We ran DFT-PBE on tetragonal KYTi$_2$O$_6$ (space group P4/mmm, tetragonal) (at 1.5 GPa) and found that its cell volume per atom is 12 Å³/atom.
We ran MACE-MPA-0 (machine-learned potential) on tetragonal YSc$_2$GaN$_4$ (space group I4/mmm, tetragonal) and found that its cell volume per atom is 12 Å³/atom.
We ran vdW-DF-cx on monoclinic silicon(IV) oxide (space group Cc, monoclinic) and found that its cell volume per atom is 13 Å³/atom. As measured, SiO2 (Cc) has a volume of 14.74 Å³/atom (diffraction).
When BiScO3 (space group R3m) is calculated with MACE-MPA-0 (machine-learned potential), the cell volume per atom is 15 Å³/atom. When BiScO3 (C2) is measured, the volume is 13.73 Å³/atom (diffraction).
We ran DFT-PBE on monoclinic Cd$_4$CuGaO$_6$ (space group P2/m, monoclinic) and found that its cell volume per atom is 12 Å³/atom.
When TaV2NbSi4 (space group Pmmm) (at 12 GPa) is calculated with DFT-PBEsol, the cell volume per atom is 13 Å³/atom.
We ran PET-OMat-S (machine-learned potential) on chalcopyrite zinc silicon diarsenide (space group I$\bar{4}$2d, tetragonal) (-2% biaxial strain in the (001) plane) and found that its cell volume per atom is 22 Å³/atom.
We ran PBE+D3(BJ) on HgO (space group P3221) (-1.5% biaxial strain in the (0001) plane) and found that its cell volume per atom is 17 Å³/atom. In experiments on unstrained HgO (Imm2), the volume is 16.13 Å³/atom (diffraction).
When Mn4OF6 (space group Ccce) is calculated with PBE+U, the cell volume per atom is 13 Å³/atom.
When monoclinic AuPTe$_2$O$_8$ (space group P2, monoclinic) is calculated with DFT-PBEsol, the cell volume per atom is 15 Å³/atom.
We ran DFT-PBE on tetragonal Sn$_2$ScTaO$_6$ (space group P4/mmm, tetragonal) and found that its cell volume per atom is 14 Å³/atom.
We ran DFT-PBE on SnO2 (space group P3221) and found that its cell volume per atom is 18 Å³/atom. Experimentally, SnO2 (P42/mnm) has a volume of 11.97 Å³/atom (diffraction).
We ran MACE-MPA-0 (machine-learned potential) on orthorhombic Ni$_3$Ag$_2$CuSn$_2$ (space group Pmm2, orthorhombic) (+1% biaxial strain in the (001) plane) (remark: doubtful: it relaxed to a cell whose proportions differ from the given one's by over 8%) and found that its cell volume per atom is 15 Å³/atom.
When orthorhombic BaPbTi$_2$O$_6$ (space group Pmm2, orthorhombic) is calculated with AM05+U, the cell volume per atom is 13 Å³/atom.
We ran r2SCAN+rVV10 on trigonal TaWS$_2$Se$_2$ (space group P3m1, trigonal) (+1.5% biaxial strain in the (0001) plane) and found that its cell volume per atom is 21 Å³/atom.
We ran PBEsol+D3 on trigonal NaLiSO (space group P3m1, trigonal) (at 20 GPa) and found that its cell volume per atom is 12 Å³/atom.